Simulation summary

Within r²SCAN+rVV10, NiAs-type barium oxide [#194] is found to have a magnetization M of 0.00 μB per atom. Within PBEsol, quasi-harmonic to first order, intermetallic NbRh3 [#221] is found to have a DFT-PBEsol average linear TEC in the range 300–1000 K of 8.0 ×10⁻⁶ K⁻¹, an average linear thermal expansion coefficient at 300 K (PBEsol) of 7.5 ×10⁻⁶ K⁻¹ and a GGA-PBEsol mean Grüneisen coefficient at 300 K of 2.26. Ba[BO(OH)2]2 [#12] was studied in r2SCAN, where its density ρ equals 3.02 g/cm3, its ΔE vs. competing phases equals 32 meV atom⁻¹ and its cohesive energy (E_coh) equals 5.18 eV/atom. potassium cyanate [#46] was studied in HSE06, where its computed direct band gap equals 6.47 eV. intermetallic Cs2PdBi2 [#63] was studied in r²SCAN+rVV10, where its lowest zone-centre optical mode frequency equals 28 cm-1 and its wavenumber of the highest vibrational mode at the Brillouin zone center with TO–LO splitting equals 194 cm-1. intermetallic AcAu [#221] was studied in PBEsol, where its logarithmic average phonon frequency ω_log equals 5.7 meV, its λL (clean limit) equals 42 nm, its ξ0 (clean limit) equals 592 nm, its relative width of the superconducting gap distribution on the Fermi surface equals 17 % and its product λ⟨ω²⟩ of EPC constant and mean square phonon frequency equals 28 meV². Within r²SCAN+rVV10, SrSbIF5 [#14] is found to have a V/N of 19.5 Å^3/atom. NaBe2F5 [C2] was studied in r²SCAN+rVV10, where its minimum optical vibrational frequency equals 98 cm-1, its wavenumber of the highest vibrational mode at the Brillouin zone center with TO–LO splitting equals 1075 cm-1, its total bandwidth of hyperbolic dispersion equals 450 cm-1 and its wavenumber of the lowest infrared-active vibration equals 105 cm-1. the calcium hafnium arsenide CaHf4As5 [#87] was studied in r2SCAN, where its heat of formation equals -1.17 eV/atom. Within r2SCAN, intermetallic ThAu2Pb [#225] is found to have a r2SCAN superconducting coherence length in the clean limit of 2967 nm, a λL (clean limit) of 46 nm, a twice the first moment of the Eliashberg function α²F(ω) in r2SCAN of 24 meV² and a logarithmic moment ω_log of the Eliashberg spectral function at the r2SCAN level of 5.7 meV. K2MoO3F2 [#33] was studied in r2SCAN, where its magnetization M equals 0.00 μB per atom. the rhenium tin arsenide Re3SnAs6 [#166] was studied in r²SCAN+rVV10, where its lowest zone-centre optical mode frequency equals 73 cm-1 and its wavenumber of the highest vibrational mode at the Brillouin zone center with TO–LO splitting equals 281 cm-1. Within r²SCAN+rVV10, the barium niobium oxide BaNb3O6 [#189] is found to have a V/N of 14.9 Å^3/atom. Experimentally, BaNb3O6 (R3m) has a volume of 13.19 Å³/atom (diffraction). intermetallic Ca3Hg2 [#127] was studied in r2SCAN, where its rms Fermi velocity equals 5.24 10⁵ m/s and its ωp,mid/ωp,min equals 1.0. Within r²SCAN with independent particles and HSE06's gap, at 589 nm, Ba2SnP2F2 [P-4m2] (gap: HSE06, wavelength: 589, thickness: 500) is found to have a refractive index at 589 nm of 2.82 and a birefringence (λ = 589 nm) of 0.062. Ta9O21(PO4) [I-4] was studied in r2SCAN, where its V/N equals 13.3 Å^3/atom. the sodium thallium fluoride Na3TlF6 [#14] was studied in r2SCAN (remark: without LO-TO splitting), where its highest optical phonon frequency at Γ equals 463 cm-1. Within r²SCAN+rVV10, NaHgI [P4/nmm] is found to have a V/N of 31.4 Å^3/atom. lithium barium hydride [#221] was studied in HSE06, where its computed E_gap equals 3.26 eV. scandia [#167] was studied in r2SCAN, where its heat of formation equals -3.82 eV/atom. Experiment gives Sc2O3 (Ia-3) a formation enthalpy of -1908.7 kJ/mol (298 K). Within r2SCAN, LiSrBr3 [R3c] is found to have a V/N of 30.1 Å^3/atom. the rhodium sulfide Rh2S [#225] was studied in PBEsol with the coupling to phonons, where its γ equals 12.11 mJ/(mol K²). Within r2SCAN, the cesium rhodium cadmium bromide Cs2Rh2Cd4Br [#123] is found to have a V/N of 30.3 Å^3/atom. the lithium silver iron fluoride Li2AgFeF6 [#146] was studied in r²SCAN+U, where its density ρ equals 4.22 g/cm3.